DFT results

compound; space group; system; theory; remark; result; experiment
Sr₆V₃FeO₁₄; Amm2, No. 38; -; PBE+U; -; formation energy -2.9 eV atom⁻¹; -
Pb₃Sn₂ZnS₆; P4mm, No. 99; 1.5 GPa; HSEsol; -; calculated minimum direct band gap 0.443 eV; -
Zr2Au3In3; Amm2; -; SevenNet-l3i5 (machine-learned potential); without LO-TO splitting; ω_max(Γ) 172 cm^-1; -
NbW₃C₂N₂; Pmm2, No. 25; under biaxial strain of -1% in the (001) plane; r2SCAN meta-GGA; -; volume per atom 10 Å3/atom; -
RuNbN2; P4/mmm; at 6 GPa; AM05; -; "N(E) within ~0.2 eV of E_F 0.541 states/eV per atom; average Fermi velocity 4.020 10⁵ m/s"; -
HfPtSe₄; -; isolated sheet; HSE03; -; calculated band-gap energy 0.7 eV; -
rock-salt AgBr; Fm-3m; at 1.5 GPa; HSE06@PBE; -; calculated band-gap energy 1.9 eV; AgBr (Fm-3m) at ambient pressure: band gap 2.5 eV (powder, UV-vis diffuse reflectance)
cubic SrVO₃; Pm3̄m, No. 221; under biaxial strain of +1% in the (111) plane; PW91; -; calculated band-gap energy 0.0 eV; -
HfPtSi; F4̄3m, No. 216; -; PET-OMat-S+D3(BJ) (machine-learned potential); -; formation energy -1.0 eV atom⁻¹; -
Bi₂SeTe₂; -; isolated sheet; PET-MAD-S 1.6 (machine-learned potential); without LO-TO splitting; ω_max(Γ) 165 cm^-1; -
ScGaP₂O₈; P4̄, No. 81; -; r2SCAN meta-GGA; -; volume per atom 17 Å3/atom; -
NaAuBr₂; R3̄m, No. 166; -; r2SCAN meta-GGA; -; volume per atom 25 Å3/atom; -